Formula; Symmetry; Case; Method; Remark; Result; observed
Ge2Si3C3Sn2; R3m; -; DFT-LDA; -; "a 3.225 Å; c-axis length 52.24 Å; crystallographic density Dx 5.326 g/cm^3; mean nearest-neighbour distance 2.127 Å"; -
Cu4SnN4; P-43m; -; DFT (PBEsol); -; "a 4.743 Å; crystallographic density Dx 6.675 g/cm^3; mean nearest-neighbour distance 2.028 Å"; -
CaCu5-type Cu5Y; -; -; DFT (r2SCAN); -; "a 5.009 Å; c-axis length 4.029 Å; crystallographic density Dx 7.714 g/cm^3; mean nearest-neighbour distance 2.548 Å; shortest bond length from Y to its first coordination sphere 2.892 Å; longest Y bond length in the first coordination shell 3.214 Å"; a = 5.005, c = 4.097 Å (diffraction)
Hf2ZnMgO6; R3, no. 146; at a pressure of 6 GPa; DFT (r2SCAN); doubtful; "a 5.260 Å; c-axis length 13.83 Å; mean nearest-neighbour distance 2.011 Å; mean distance between the hafnium site and the 6 closest atoms 2.074 Å"; -
Cu2Ir; I4/mmm, no. 139; -; DFT (PBEsol); -; "a 2.634 Å; c-axis length 10.69 Å; crystallographic density Dx 14.30 g/cm^3; mean nearest-neighbour distance 2.545 Å; shortest bond length from Cu to its first coordination sphere 2.512 Å; longest Cu bond length in the first coordination shell 2.634 Å"; -
ZnSiO3; C2/m, no. 12; uniaxially strained by -1.5% along [010]; DFT (PBEsol); -; "a 12.27 Å; lattice parameter b 2.776 Å; c-axis length 5.716 Å; crystallographic density Dx 5.002 g/cm^3; mean nearest-neighbour distance 1.766 Å; shortest bond length from Zn to its first coordination sphere 1.896 Å"; unstrained ZnSiO3 (amorphous): density = 3.86 g/cm³ (glass)
Ga5Sb4As; R3m, no. 160; -; DFT (PBEsol); -; "a 4.264 Å; c-axis length 52.16 Å; crystallographic density Dx 5.523 g/cm^3; mean nearest-neighbour distance 2.585 Å"; -
GaIn3O6; R3, no. 146; -1.5% isotropic strain within the (0001) plane; DFT (PBEsol); -; "a 5.299 Å; c-axis length 14.41 Å; crystallographic density Dx 7.254 g/cm^3; mean nearest-neighbour distance 2.034 Å; shortest bond length from O to its first coordination sphere 1.959 Å; longest O bond length in the first coordination shell 2.258 Å"; -
Ga3InP3As; Cm, no. 8; -2% isotropic strain within the (001) plane; DFT (PBEsol); -; "a 12.84 Å; lattice parameter b 3.877 Å; c-axis length 6.966 Å; crystallographic density Dx 4.769 g/cm^3; mean nearest-neighbour distance 2.363 Å; shortest bond length from Ga to its first coordination sphere 2.321 Å"; -
MoReS2Se2; P-6m2; +1.5% biaxial strain in the (0001) plane; r²SCAN+D3(BJ); -; "a 3.242 Å; c-axis length 12.53 Å; crystallographic density Dx 7.340 g/cm^3; mean nearest-neighbour distance 2.467 Å; shortest bond length from S to its first coordination sphere 2.419 Å; longest S bond length in the first coordination shell 2.419 Å"; -
MnLi2RbO3; Pmmn, no. 59; -; PBE+U; -; "a 5.656 Å; lattice parameter b 5.820 Å; c-axis length 7.501 Å"; -
rutile GeO2; -; -2% isotropic strain within the (001) plane; DFT (PBE); -; "a 4.396 Å; c-axis length 2.946 Å; crystallographic density Dx 6.101 g/cm^3; mean nearest-neighbour distance 1.900 Å; shortest bond length from Ge to its first coordination sphere 1.900 Å; longest Ge bond length in the first coordination shell 1.906 Å"; "unstrained GeO2 (C4 (rutile) type, P42/mnm): a = 4.4, c = 2.87 Å; unstrained GeO2 (α, tetragonal, P42/mnm): density = 6.239 g/cm³ (293 K)"
In8Te2Se3S3; Cm, no. 8; -; r²SCAN+D3(BJ); -; "a 17.12 Å; lattice parameter b 4.049 Å; c-axis length 13.96 Å; crystallographic density Dx 5.205 g/cm^3; mean nearest-neighbour distance 2.629 Å; β angle of the conventional unit cell 96.79 deg"; -
21R-SiC; -; -; DFT (PBEsol); -; "a 3.081 Å; c-axis length 52.89 Å; crystallographic density Dx 3.216 g/cm^3; mean nearest-neighbour distance 1.886 Å"; "a = 3.073, c = 52.78 Å (21R (ccchcch stacking), hexagonal axes); SiC (6H, P63mc): density = 3.21 g/cm³"
GaZn3; Immm, no. 71; +2% isotropic strain within the (001) plane; DFT (PBE); -; "a 2.662 Å; lattice parameter b 5.084 Å; c-axis length 9.897 Å; crystallographic density Dx 6.592 g/cm^3; mean nearest-neighbour distance 2.662 Å; shortest bond length from Ga to its first coordination sphere 2.662 Å"; -
ZnCo3Eu3; Cmcm, no. 63; -; PBE+U; -; "a 4.446 Å; lattice parameter b 10.75 Å; c-axis length 12.80 Å"; -